Q: What does GGA-PBE give for the (110) surface of rock-salt BaS in Fm-3m (20.2 Å film)?
A: The calculated lowest direct band-gap energy E_dir is 1.922 eV.
Experimentally, bulk BaS (NaCl structure, Fm-3m) has a smallest direct gap of 3.94 eV (2 K, at X).

Task: estimate the LDA result for the (100) surface of ZnSn2O3 in C2/m (13.3 Å film).
Answer: calculated lowest direct band-gap energy E_dir 1.773 eV

Q: What does PBE0@PBE give for the (110) surface of GeSiO4 in I41md (6.5 Å film)?
A: The calculated lowest direct band-gap energy E_dir is 5.628 eV.

Q: What does GGA-PBEsol give for the (110) surface of B1 ScN (6.3 Å film)?
A: The calculated lowest direct band-gap energy E_dir is 1.048 eV.
In experiments on bulk ScN (rock-salt, Fm-3m), the smallest direct gap is 2.1 eV.

Q: What does PBE+D3(BJ) give for MoW4S10 in Cm?
A: The calculated lowest direct band-gap energy E_dir is 1.512 eV.

Q: What does HSE06@PBE give for the (11-20) surface of AlGaN2 in P3m1 (4.7 Å film)?
A: The calculated lowest direct band-gap energy E_dir is 2.823 eV.

Q: What does HSE06@PBE give for a sheet of BN in P-6m2 (3 layers)?
A: The calculated lowest direct band-gap energy E_dir is 5.955 eV.
In the lab, BN (hexagonal (layered), P63/mmc) shows a smallest direct gap of 6.42 eV (film, 300 K, photocurrent excitation spectroscopy).

Task: estimate the RPBE result for the (110) surface of TiSiO4 in I41md (6.6 Å film).
Answer: calculated lowest direct band-gap energy E_dir 2.091 eV

Q: What does LDA give for a (11-20) film of GaInN2 (about 8 Å thick (on the ordered crystal's own axes))?
A: The calculated lowest direct band-gap energy E_dir is 0.780 eV.

Task: estimate the WC result for the (10-10) surface of wurtzite GaP in P63mc (13.4 Å film).
Answer: calculated lowest direct band-gap energy E_dir 1.426 eV
In experiments on GaP (wurtzite, P63mc), the band gap is 2.13 eV (nanostructure, 4 K).

Task: estimate the r²SCAN result for zinc-blende GaAs in F-43m.
Answer: calculated lowest direct band-gap energy E_dir 0.961 eV
In experiments on GaAs (F-43m), the band gap is 1.35 eV (ZnS type, 298 K).

Q: What does SCAN give for the (100) surface of Ga3P2As in I-4m2 (3.9 Å film)?
A: The calculated lowest direct band-gap energy E_dir is 1.937 eV.

Q: What does GGA-PBEsol give for the (100) surface of Ga3PAs2 in I-4m2 (7.9 Å film)?
A: The calculated lowest direct band-gap energy E_dir is 1.279 eV.

Q: What does HSE give for a (0001) film of Al2O3 (about 9 Å thick, with Ga for the outermost Al)?
A: The calculated lowest direct band-gap energy E_dir is 5.600 eV.

Task: estimate the HSE06@PBE result for the (001) surface of α-cristobalite SiO2 (7.1 Å film).
Answer: calculated lowest direct band-gap energy E_dir 5.444 eV
Experimentally, bulk SiO2 (P42/mnm) has an optical gap of 8.75 eV (single crystal, 290 K, optical absorption threshold).

Q: What does LDA give for the (11-20) surface of HgCdSTe in R3m (8.7 Å film)?
A: The calculated lowest direct band-gap energy E_dir is 0.871 eV.

Task: estimate the PBEsol+D3 result for GaAl2N3 in P-3m1.
Answer: calculated lowest direct band-gap energy E_dir 4.055 eV
As measured, GaAl2N3 (alloy, P63mc) has a band gap of 4.87 eV (film, optical transmittance and reflectance).

Task: estimate the GGA-PBEsol result for a (11-20) film of BiCsF6 (about 8 Å thick, with H for the outermost F).
Answer: calculated lowest direct band-gap energy E_dir 3.864 eV

Q: What does HSE06@PBE give for the (010) surface of M'-type TaYO4 (11.1 Å film)?
A: The calculated lowest direct band-gap energy E_dir is 6.199 eV.
In the lab, bulk TaYO4 (C2/c) shows an optical gap of 5.0 eV (single crystal, absorption edge from Tauc plots of polarized transmittance).

Q: What does PBE0@PBE give for AlGaInN3 in P3m1?
A: The calculated lowest direct band-gap energy E_dir is 2.458 eV.

Q: What does PBE+D3 give for a sheet of Bi2SSeTe in R3m (3 layers)?
A: The calculated lowest direct band-gap energy E_dir is 0.230 eV.

Task: estimate the HSE06@PBE result for the (100) surface of Te5Se in C2 (5.8 Å film).
Answer: calculated lowest direct band-gap energy E_dir 0.906 eV

Q: What does WC give for the (001) surface of cristobalite-type GeO2 in P41212 (18.0 Å film)?
A: The calculated lowest direct band-gap energy E_dir is 2.255 eV.
As measured, bulk GeO2 (rutile, P42/mnm) has a band gap of 4.68 eV (10 K, optical absorption).

Q: What does HSE give for the (100) surface of NbCuO3 in C2/m (7.6 Å film)?
A: The calculated lowest direct band-gap energy E_dir is 2.701 eV.
When bulk NbCuO3 (Pc) is measured, the band gap is 1.57 eV (powder, diffuse reflectance).

Task: estimate the GLLB-SC result for PtSnSSe3 in C2/m.
Answer: calculated lowest direct band-gap energy E_dir 1.037 eV

Task: estimate the optB86b-vdW result for α-HgS.
Answer: calculated lowest direct band-gap energy E_dir 1.082 eV
Measurements on HgS (P3221) find a band gap of 2.0 eV (hexagonal, 300 K).

Q: What does HSE give for PbSi2C3 in Imm2?
A: The calculated lowest direct band-gap energy E_dir is 1.538 eV.

Task: estimate the LDA result for Hf2S3Se in Cm.
Answer: calculated lowest direct band-gap energy E_dir 0.592 eV

Q: What does PBE0@PBE give for the (001) surface of LuNaO2 in I41/amd (5.0 Å film)?
A: The calculated lowest direct band-gap energy E_dir is 5.087 eV.

Task: estimate the HSE06@PBE result for the (010) surface of orthorhombic CaCl2 in Pnnm (6.5 Å film).
Answer: calculated lowest direct band-gap energy E_dir 6.744 eV
Experiment gives bulk CaCl2 (Pnnm) a band gap of 10.5 eV (single crystal, XPS and quantum yield).

Q: What does HSE06@PBE give for the (110) surface of zinc-blende CdS in F-43m (12.6 Å film)?
A: The calculated lowest direct band-gap energy E_dir is 2.332 eV.
Experimentally, bulk CdS (sphalerite, F-43m) has a band gap of 2.42 eV (298 K).

Task: estimate the LDA result for a sheet of α-GeSe in Pnma (3 layers).
Answer: calculated lowest direct band-gap energy E_dir 0.950 eV
Experimentally, GeSe (Pnma) has a smallest direct gap of 1.52 eV (nanostructure, 4 layers, diffuse reflectance).